First-principles data

BaAlSiH in P3m1, +0.5% biaxial strain in the (0001) plane by GGA-PBE => cell parameter a 4.350 Å, c lattice constant 5.194 Å, crystal density 3.773 g/cm3, ⟨d$_{NN}$⟩ 2.157 Å, shortest center-to-vertex distance in the Si coordination polyhedron 2.545 Å, maximum distance from Si to its first-shell neighbors 2.545 Å; vs observed: unstrained BaAlSiH (P3m1): a = 4.309 Å (powder)
NiCuAl$_{2}$ in P2/m, no. 10, (001) biaxial strain, ε = +1% by GGA-PBEsol => cell parameter a 4.332 Å, cell length b 2.737 Å, c lattice constant 4.671 Å, crystal density 5.697 g/cm3, ⟨d$_{NN}$⟩ 2.520 Å, shortest center-to-vertex distance in the Cu coordination polyhedron 2.520 Å